Computed values

Calculations on Mn₂O₅V in C2/c with r²SCAN+U yield a largest altermagnetic band splitting of 0.27 eV, an average AM spin splitting of 0.080 eV and an E(lowest non-altermagnetic order) − E(lowest altermagnetic order) of 5.0 meV per magnetic atom.
In experiments on MnSeO3 (Pnma), the ordered moment is 4.64 μB (for Mn, 2.6 K, neutron powder diffraction). Calculations on manganese(II) selenite in R3̄ with r²SCAN+U yield a highest magnetic moment on any atom of 4.21 μ_B, a saturation magnetization of 0.00 T and a ferromagnetic stabilization energy relative to the lowest competing magnetic order of -61 meV per magnetic atom.
With r²SCAN, we obtain for LuNaO₈Pd₆ in Pm3̄ a formation energy per atom of -1.25 eV/atom.
Experimentally, WO3 (γ, monoclinic I) has a band gap of 2.6 eV (298 K). With GW (G0W0@r²SCAN), we obtain for tungstic oxide in Ibam (start: r²SCAN) a calculated band gap Eg of 2.54 eV.
With r²SCAN, we obtain for Dy₄La₂O₉ in Cm (remark: 4f moments left out) a net magnetization of 0.00 Bohr magnetons per atom.
With r²SCAN, we obtain for europium tribromide in Cmcm a V/N of 31.2 Å³/atom.
Calculations on Li₄O₇OsTa in P1 with r²SCAN yield a formation energy per atom of -2.20 eV/atom.
With DD-r²SCANH with spin-orbit coupling, we obtain for BiHgIO₂ in C2/c a calculated band gap Eg of 2.54 eV.
Calculations on Co₅Na₃O₈ in R3̄m with r²SCAN+U yield a mass density of 5.45 g cm⁻³ and an energy above the convex hull of competing phases of 15 meV/atom.
Calculations on LiMn₄O₅ in C2/m with r²SCAN yield a V/N of 10.0 Å³/atom.
With r²SCAN, we obtain for AgCuO₆Ru₂ in Immm a formation energy per atom of -0.88 eV/atom.
With r²SCAN, we obtain for Os₂Te₃W in P4/mmm a mass density of 11.18 g cm⁻³, an energy above the convex hull of competing phases of 1595 meV/atom, a crystal binding energy relative to isolated atoms of 3.69 eV/atom and a density of states at the Fermi level of 1.07 per eV per atom.
With HSE06+D3, we obtain for AuLiS in Fddd a calculated band gap Eg of 1.78 eV.
With r²SCAN, we obtain for BeN₂Na₄ in R3̄m a mass density of 2.11 g cm⁻³, an energy above the convex hull of competing phases of 91 meV/atom and a crystal binding energy relative to isolated atoms of 2.78 eV/atom.
With HSE, we obtain for AgITe in P4₁ a calculated band gap Eg of 1.45 eV.
Calculations on ClNa₃P₂S₆ in P1 with r²SCAN+rVV10 yield a formation energy per atom of -0.86 eV/atom.